DFT results

[DFT-PBEsol] Ti3MoAl2 (P-3m1): volume = 15.6 Å3/atom
[DFT-PBEsol] Ca1 Ge1 O3 (R-3): volume = 11.6 Å3/atom; vs observed: Ca1 Ge1 O3 (Pnma): volume = 10.32 Å³/atom (diffraction)
[DFT-PBEsol] L12 Pt3Ag (Pm-3m), +2% uniaxial strain along [110]: volume = 15.4 Å3/atom; vs observed: unstrained Pt3Ag (Pm-3m): volume = 14.83 Å³/atom (diffraction)
[SevenNet-l3i5 (machine-learned potential)] Ca3 Nb1 O4 (P2/c): volume = 13.1 Å3/atom
[r²SCAN+rVV10] Ca1 O6 Se1 Sn1 (P312): volume = 12.5 Å3/atom
[DFT-r2SCAN] Cd1 In2 Mg1 Pt2 (P-4m2): volume = 21.4 Å3/atom
[WC] Ag2 Au4 Ca1 (I4/mmm): volume = 19.3 Å3/atom
[MACE-MPA-0 (machine-learned potential)] Al6 As4 In1 Sb3 (C2/m), at 8 GPa: volume = 19.4 Å3/atom
[DFT (LDA)] Ag2 Ge1 Hg1 Te4 (I-4), +0.75% biaxial strain in the (001) plane: volume = 30.5 Å3/atom
[DFT-r2SCAN] Br1 Cl1 O2 Sc2 (P4mm): volume = 17.7 Å3/atom
[DFT-PBEsol] P1 Rh1 Ti1 (P-62m): volume = 13.5 Å3/atom
[DFT (LDA)] Mo1 Pt1 Rh1 Ta1 (Pmmm): volume = 14.8 Å3/atom
[DFT-PBEsol] ordered In0.5Ga0.5P (P-4m2), 3 + 3 superlattice: volume = 22.7 Å3/atom
[DFT-r2SCAN] T′-La2CuO4 (I4/mmm), -1.5% biaxial strain in the (100) plane: volume = 14.1 Å3/atom; vs observed: unstrained La2CuO4 (Cmce): volume = 13.63 Å³/atom (diffraction)
[HSE12s] NiAs-type AlP (P6_3/mmc): volume = 15.8 Å3/atom
[DFT-PBEsol] Ir1 Nb1 Zn1 (Cmcm): volume = 15.5 Å3/atom
[DFT-HSE06] Eu1 Si2 (P6/mmm) (remark: not the ground state; doubtful: it relaxed to a cell whose proportions differ from the given one's by over 8%): volume = 21.1 Å3/atom; vs observed: volume = 21.24 Å³/atom (diffraction)
[DFT-HSE06] As1 Cu1 La2 S5 (Ima2): volume = 21.1 Å3/atom
[DFT-HSE06] TlNaS (P4/nmm): volume = 25.8 Å3/atom
[HSE06+D3] CdI2-type NiO2: volume = 10.1 Å3/atom
[SevenNet-l3i5 (machine-learned potential)] SrCu2 (Fd-3m): volume = 19.5 Å3/atom
[PET-OMAD-S (machine-learned potential)] As1 Cs1 Rb2 (Fm-3m): volume = 37.7 Å3/atom
[DFT (LDA)] Al4 Ir2 Mo1 Nb1 (P-4m2): volume = 14.7 Å3/atom
[DFT-r2SCAN] Al2 Ga1 N3 (I4/mmm), -1.6% biaxial strain in the (001) plane: volume = 8.5 Å3/atom